zirconium aluminum silicide (ZrAl2Si) [Cmcm] | PBEsol | volume 17 Å³ per atom
intermetallic NbMo3 [Fm-3m] | r2SCAN | volume 16 Å³ per atom
AlGa3NAs3 [Amm2] | r2SCAN | volume 20 Å³ per atom
epsilon-FeSi-type nickel monosilicide, -2% isotropic strain within the (001) plane | SCAN+rVV10 | volume 11 Å³ per atom; vs experiment: unstrained NiSi (Pnma): volume 12.10 Å³/atom (diffraction)
intermetallic Nb4WMo3 [P4/mmm] | r2SCAN+SOC | volume 17 Å³ per atom
MgScInSi [Pmmm] | HSE12s | volume 20 Å³ per atom
V2CP MAX phase | LAK | volume 11 Å³ per atom
intermetallic W2MoAl [P42/mmc] | PBEsol | volume 15 Å³ per atom
Ca4PCl5 [C2/m], uniaxial strain ∥ [100]: -1% | PBEsol | volume 27 Å³ per atom
lutetium titanium niobium germanide (Lu2TiNbGe2) [P-4m2] | r2SCAN+D3(BJ) | volume 20 Å³ per atom
Al5P2AsN2 [I-4m2] | mBEEF | volume 16 Å³ per atom
PbSnMg2S2Se2 [Cm], uniaxial strain ∥ [001]: +1% | PBEsol | volume 23 Å³ per atom
intermetallic AgCu5 [P4/mmm], uniaxial strain ∥ [110]: -1.5% | PBEsol | volume 12 Å³ per atom
La4O [Pm-3m] | PBEsol | volume 27 Å³ per atom
silver thioaluminate [Pna21], at p = 6 GPa | PBEsol | volume 19 Å³ per atom; vs experiment: AgAlS2 (P3m1) at ambient pressure: volume 18.14 Å³/atom (diffraction)
Cd4PbSeTe4 [R3m] | r2SCAN | volume 36 Å³ per atom
intermetallic Au2CuSn [R3m] | HSE06 | volume 19 Å³ per atom
intermetallic HfTiRu2 [Fm-3m] | SevenNet-0 (machine-learned potential) | volume 16 Å³ per atom
Pd3Mg [I4/mmm] | HSE12s | volume 15 Å³ per atom
intermetallic V3Mo2 [R-3m] | r2SCAN | volume 14 Å³ per atom
chalcopyrite zinc silicon diarsenide | r2SCAN | volume 21 Å³ per atom
WZ indium monoarsenide, -4.5% isotropic strain within the (0001) plane | r2SCAN+D4 | volume 26 Å³ per atom; vs experiment: unstrained InAs (F-43m): volume 27.79 Å³/atom (diffraction)
NbRb3SeTe3 [R3m], +2.4% isotropic strain within the (0001) plane | PET-MAD-S 1.6 (machine-learned potential) | volume 43 Å³ per atom
rocksalt magnesium telluride, +1.5% isotropic strain within the (001) plane | PBEsol | volume 26 Å³ per atom; vs experiment: unstrained MgTe (P63mc): volume 32.42 Å³/atom (diffraction)
sodium bismuth tetrafluoride [I41/amd] | HSE06 | volume 14 Å³ per atom
calcium mercury oxide (Ca2HgO3) [R-3m] | SevenNet-0 (machine-learned potential) | volume 17 Å³ per atom
molybdenum tantalum carbide (Mo2Ta2C3) [C2/m] | PBEsol | volume 12 Å³ per atom
VS2 [R3m], -1.2% uniaxial strain along [1-100] | r2SCAN+D3(BJ) | volume 17 Å³ per atom
gallium aluminum nitride (Ga3AlN4) [P3m1], +1.2% isotropic strain within the (0001) plane | vdW-DF3-opt2 | volume 12 Å³ per atom
Hg2Ag2P2Se7S [P1] | LDA | volume 23 Å³ per atom
calcium gold silicide (CaAuSi) [P-6m2] | rSCAN | volume 21 Å³ per atom
niobium tantalum carbide (NbTa5C6) [P-3m1] | rSCAN | volume 11 Å³ per atom